WPt (P4/mmm), -4.5% uniaxial strain along [110]; GGA-PBEsol; volume: 15.0 Å³ per atom
Cd₃PbSe₄ (Amm2, no. 38); PET-OMat-S (machine-learned potential); volume: 32.5 Å³ per atom
rock-salt SnTe (Fm-3m); PET-OMat-S (machine-learned potential); volume: 32.8 Å³ per atom [experiment: volume = 31.45 Å³/atom (diffraction)]
TaNbCN (P6₃mc, no. 186), +1.6% biaxial strain in the (0001) plane; PET-OMat-S (machine-learned potential); volume: 11.6 Å³ per atom
BaZrAl₄Ge₄ (P2/m, no. 10), -0.5% biaxial strain in the (001) plane; GGA-PBE; volume: 22.1 Å³ per atom
K2WCl6 (Fm-3m), +0.5% biaxial strain in the (001) plane; SevenNet-0 (machine-learned potential); volume: 28.4 Å³ per atom
InAlP2 (R3m), -1.2% uniaxial strain along [11-20]; SevenNet-l3i5 (machine-learned potential); volume: 23.4 Å³ per atom
Fe2CoNi2 (R-3m), -1.5% biaxial strain in the (0001) plane; MEAM (force field); volume: 11.1 Å³ per atom
Ba2ZrMoO6 (Fm-3m), -2.4% uniaxial strain along [111]; SevenNet-l3i5 (machine-learned potential); volume: 14.7 Å³ per atom
PdNi₇Si₈ (Cm, no. 8), -1% biaxial strain in the (001) plane; MACE-MPA-0 (machine-learned potential); volume: 12.3 Å³ per atom
β-mercury(II) sulfide (F4̄3m, no. 216); SevenNet-0+D3(BJ) (machine-learned potential); volume: 26.0 Å³ per atom [experiment: volume = 25.05 Å³/atom (diffraction)]
3C-carborundum; GGA-PBEsol; volume: 10.3 Å³ per atom [experiment: volume = 10.35 Å³/atom (diffraction)]